1. Na1 Nb1 O3 (P4mm): AM05 computed Eg^dir 2.569 eV [measured: Na1 Nb1 O3 (Pbcm): smallest direct gap 4.45 eV (295 K, spectroscopic ellipsometry)]